First-principles data

At the r2SCAN level, the (0 1 0) TiNiGe2 surface in #31 (11.8 Å thick film) shows a density of states within about 0.2 eV of the Fermi energy of 0.496 states/eV per atom.

According to PBEsol, As substituting for Se in CdSe in Cmc21 (under -0.8% of biaxial strain in the (11-20) plane, 12.5% As) has a unit cell dimension a of 4.316 Å, a b of 7.402 Å, a c-axis lattice parameter of 6.975 Å, an avg. dopant–NN distance (4 neighbors) of 2.574 Å and a volume change per atom of -0.429 %.

According to MACE-MPA-0 (machine-learned potential), HfSnGe2O8 in #82 has an enthalpy of formation of -2.23 eV atom⁻¹.

At the WC level, lanthanum-site hafnium in LiLaSnP2 in #47 (Hf doping level: 16.7%) shows a density of states within about 0.4 eV of the Fermi energy of 0.322 states/eV per atom.

According to r2SCAN, a (110) thin film of BSb (thickness ≈ 8 Å) has an electron affinity χ of 4.54 eV.

At the PBE level, the (10-10) PtAu surface in #166 (4.1 Å thick film) shows an average nearest-neighbor distance of 2.705 Å, a distance between the top and bottom atomic planes of the slab of 5.024 Å and a shortest interatomic distance d_min of 2.655 Å.

According to PBE+D3(BJ), Sr2CaO3 in #164 (biaxially strained by -2.4% in the (0001) plane ({111} in cubic notation)) has a calculated width of the largest electronic gap close to EF of 3.271 eV and a calculated E_LUMO − E_HOMO of 3.271 eV.

At the PBEsol level, silicon-site gallium in CaAl2Si2 in #164 (Ga doping level: 25%) (remark: doubtful) shows an avg. dopant–NN distance (4 neighbors) of 2.607 Å.

At the optB88-vdW level, the (10-10) Pd3CuSn4 surface in #164 (7.1 Å thick film) shows a vacuum work function of 4.13 eV.

In the lab, Pb2SnSe3 (alloy, Fm-3m) shows a band gap of 0.1 eV (film, doped, 2 K, infrared Landau-level magneto-spectroscopy). At the HSE06 level, Pb2SnSe3 in #164 shows a calculated Eg (direct) of 0.275 eV.

According to PBEsol, ordered Al0.75In0.25Sb0.75As0.25 in #160 (remark: doubtful) has a direction-averaged optical dielectric constant of 13.47 and a polarization-averaged long-wavelength refractive index of 3.671.

According to PBE, the (11-20) ordered Ba0.5Sr0.5F2 surface in #166 (8.6 Å thick film) has a surface energy γ of 0.42 J/m^2.

At the PBE level, the (1 0 0) ordered Ga0.2Al0.8P0.6As0.4 surface in #44 (4.0 Å thick film) shows an electron affinity χ of 3.67 eV.

At the PBEsol level, a (100) film of HfO2 (about 9 Å thick, with Ti for the outermost Hf) shows an average nearest-neighbor distance of 1.972 Å, a vertical height h between the lowest and highest atoms of 7.069 Å and a distance from a substituted site to the nearest host atom in the film of 1.863 Å.

According to r2SCAN+D4, the (10-10) surface of wurtzite MgTe in P63mc (16.0 Å film) has an ionization potential (IP) of 6.11 eV.

According to PBE, LaGdH6 in #166 has a unit cell dimension a of 3.821 Å and a c-axis lattice parameter of 18.79 Å.

At the PBEsol level, the (100) surface of CuBiS2 in Pnma (6.2 Å film) shows a surface energy γ of 0.26 J/m^2.

According to HSE06@PBE, Hf2ZrS2Se4 in Cm has a calculated band gap of 1.21 eV.

According to rev-vdW-DF2, neutral antisite sulfur on the selenium sublattice in NbWS2Se2 in #187 (24-atom host supercell) has a density of states within about 0.4 eV of the Fermi energy of 0.391 states/eV per atom.

At the PBE level, SiGe in P-6m2 shows a unit cell dimension a of 3.953 Å and a c-axis lattice parameter of 13.05 Å.

According to r2SCAN+rVV10, oxygen-site phosphorus (site 2 of 2) in monoclinic Li2MnO3 (substitution level 1/18) has a total spin magnetic moment of the cell of 1 μ_B and a largest atomic spin magnetic moment of 2.523 μ_B.

At the PBE level, gallium-site silicon (site 6 of 6) in Ga6AsSb5 in #8 (substitution level 1/18) (remark: doubtful: it includes the strain energy of another functional's geometry) shows a substitution energy E_sub of 1.04 eV.

According to PBEsol, MgY2Sb2 in P4/mbm has a calculated density of 5.718 g/cm3, an average nearest-neighbor distance of 3.002 Å, a unit cell dimension a of 7.962 Å, a c-axis lattice parameter of 4.083 Å and a mean nearest-neighbour distance of Sb of 2.996 Å.

At the PBEsol level, a 2D sheet of ordered NbS1.5Te0.5 in #31 (3 ML) shows a density of states within about 0.2 eV of the Fermi energy of 0.752 states/eV per atom.